{"formula": "monoclinic Mo2S6W", "sg": "Cm", "xc": "HSE06@PBE", "calculated E_gap [eV]": 1.29}
{"formula": "PtNiZn2", "sg": "Pmmm", "xc": "revPBE", "calculated E_gap [eV]": 0.00}
{"formula": "tetragonal CoNiSi6Ti(100) slab", "sg": "I4mm", "case": "t_film = 7.2 Å", "xc": "LDA", "calculated E_gap [eV]": 0.00}
{"formula": "CdTe(110) slab", "case": "t_film = 6.8 Å", "xc": "HSE06@PBE", "calculated E_gap [eV]": 2.22, "experimental value": "CdTe (F-43m): band gap = 1.4 eV (p-type electrode)"}
{"formula": "ε-GaSe", "case": "freestanding sheet, 2-layer slab", "xc": "HSE06@PBE", "calculated E_gap [eV]": 2.22, "experimental value": "GaSe (monolayer, P-6m2): band gap = 3.5 eV (monolayer, film, scanning tunnelling spectroscopy)"}
{"formula": "CdHgS2", "sg": "R3m", "case": "(11-20) surface, 6.3 Å film", "xc": "PBEsol", "calculated E_gap [eV]": 1.21}
{"formula": "orthorhombic CdS4SiZn", "sg": "Imma", "xc": "HSE03", "calculated E_gap [eV]": 1.34}
{"formula": "hexagonal GeO2", "sg": "P63/mmc", "xc": "PBEsol0", "calculated E_gap [eV]": 5.60, "experimental value": "GeO2 (rutile, P42/mnm): band gap = 4.6 eV"}
{"formula": "tetragonal CuLiO", "sg": "I4/mmm", "xc": "HSE06+D4", "calculated E_gap [eV]": 2.23}
{"formula": "orthorhombic Ge2Si", "sg": "Imma", "xc": "r2SCAN+rVV10", "calculated E_gap [eV]": 0.59}
{"formula": "monoclinic FeSe4Ta", "sg": "Cm", "xc": "optB88-vdW", "calculated E_gap [eV]": 0.00}
{"formula": "cubic Li2PbSn", "sg": "Fm-3m", "xc": "HSE06", "calculated E_gap [eV]": 0.00}